Calculations on Mg₄TiN₄ in P4̄3m with DFT-PBEsol yield a density of 3.006 g/cm^3, a mean nearest-neighbour distance of 2.067 Å, a cell length a of 4.807 Å and an avg. NN distance at the Ti site (4 neighbors) of 2.038 Å.
Calculations on B20 RuGe with DFT-PBEsol yield a density of 10.23 g/cm^3, a mean nearest-neighbour distance of 2.447 Å, a cell length a of 4.831 Å and an avg. NN distance at the Ru site (13 neighbors) of 2.764 Å. When RuGe (P213) is measured, a = 4.85 Å (cubic).
With DFT-PBEsol, we obtain for beta-Y₂Si₂O₇ in C2/m a density of 4.030 g/cm^3, a mean nearest-neighbour distance of 1.746 Å, a cell length a of 6.854 Å, a lattice parameter b of 8.966 Å, a c-axis length of 4.740 Å and an angle between the a and c axes of the conventional cell of 101.8 °. As measured, it has a density of 4.02 g/cm³ (β, theoretical (X-ray) density) and a = 6.873, b = 8.97, c = 4.718 Å (298 K, on the paper's own axes).
With DFT-PBEsol, we obtain for Hf5Nb3C8 in P4mm a density of 11.17 g/cm^3, a mean nearest-neighbour distance of 2.244 Å, a cell length a of 3.219 Å and a c-axis length of 18.17 Å.
Calculations on W₄As₃Te₂I₃ in Pm with PBE+D3(BJ) (remark: doubtful) yield a density of 9.610 g/cm^3, a c-axis length of 13.29 Å and an avg. NN distance at the I site (3 neighbors) of 2.893 Å.
Calculations on La₂MnTiO₆ in P4/mmm with DFT-PBEsol yield a density of 6.835 g/cm^3, a mean nearest-neighbour distance of 2.072 Å, a cell length a of 3.893 Å, a c-axis length of 7.639 Å and an avg. NN distance at the Mn site (6 neighbors) of 1.929 Å.
With DFT-r2SCAN, we obtain for In₆NP₃Sb₂ in P3m1 a density of 5.361 g/cm^3, a mean nearest-neighbour distance of 2.519 Å, a cell length a of 4.211 Å, a c-axis length of 20.96 Å and an average distance from the In site to its first coordination shell of 2.606 Å.
Calculations on KMoSO in R3m with DFT-PBEsol yield a density of 4.981 g/cm^3, a mean nearest-neighbour distance of 2.336 Å, a cell length a of 3.144 Å, a c-axis length of 21.39 Å and an avg. NN distance at the K site (3 neighbors) of 2.517 Å.
With DFT-r2SCAN, we obtain for InBSb₂ in P3m1 a density of 5.887 g/cm^3, a mean nearest-neighbour distance of 2.446 Å, a cell length a of 4.108 Å, a c-axis length of 7.123 Å and an avg. NN distance at the B site (4 neighbors) of 2.425 Å.
With DFT-PBEsol, we obtain for anti-K2NiF4-type Ca₄As₂O a density of 3.488 g/cm^3, a mean nearest-neighbour distance of 2.551 Å, a cell length a of 4.508 Å, a c-axis length of 15.28 Å and an avg. NN distance at the Ca site (2 neighbors) of 2.514 Å. Experiment gives it a = 4.537 Å.
With DFT-PBE, we obtain for Zr₂TiCrN₄ in P2/m a density of 6.591 g/cm^3, a mean nearest-neighbour distance of 2.172 Å, a cell length a of 5.307 Å, a lattice parameter b of 3.142 Å, a c-axis length of 5.440 Å and an angle between the a and c axes of the conventional cell of 110.0 °.
Calculations on SnGe₂Se₃ in Cm with DFT-PBEsol yield a density of 5.923 g/cm^3, a mean nearest-neighbour distance of 2.684 Å, a cell length a of 13.35 Å, a lattice parameter b of 4.016 Å, a c-axis length of 5.762 Å and an angle between the a and c axes of the conventional cell of 114.6 °.
Calculations on ordered NbS₁.₅Te₀.₅ in P3m1 with PBE+D3(BJ) yield a density of 5.624 g/cm^3, a mean nearest-neighbour distance of 2.518 Å, a cell length a of 3.378 Å, a c-axis length of 12.24 Å and an avg. NN distance at the Nb site (6 neighbors) of 2.550 Å.
With DFT-PBEsol, we obtain for CoPdGe2 in P21 a density of 9.348 g/cm^3, a mean nearest-neighbour distance of 2.391 Å, a cell length a of 4.763 Å, a lattice parameter b of 4.735 Å, a c-axis length of 4.893 Å and an angle between the a and c axes of the conventional cell of 90.17 °.
Calculations on gamma'-MoC in P63/mmc with DFT-PBEsol yield a density of 8.749 g/cm^3, a mean nearest-neighbour distance of 2.181 Å, a cell length a of 2.893 Å, a c-axis length of 11.31 Å and an avg. NN distance at the C site (6 neighbors) of 2.188 Å. Measurements on it find a = 2.932, c = 10.97 Å (γ', TiP type, probably stabilised by oxygen or other impurities). Measurements on MoC (hexagonal) find a density of 9.15 g/cm³.
With DFT-PBEsol, we obtain for calcite-type TiBO₃ a density of 3.834 g/cm^3, a mean nearest-neighbour distance of 1.519 Å, a cell length a of 4.662 Å, a c-axis length of 14.72 Å and an avg. NN distance at the Ti site (6 neighbors) of 2.052 Å. In the lab, it shows a = 4.672, c = 14.949 Å (diffraction).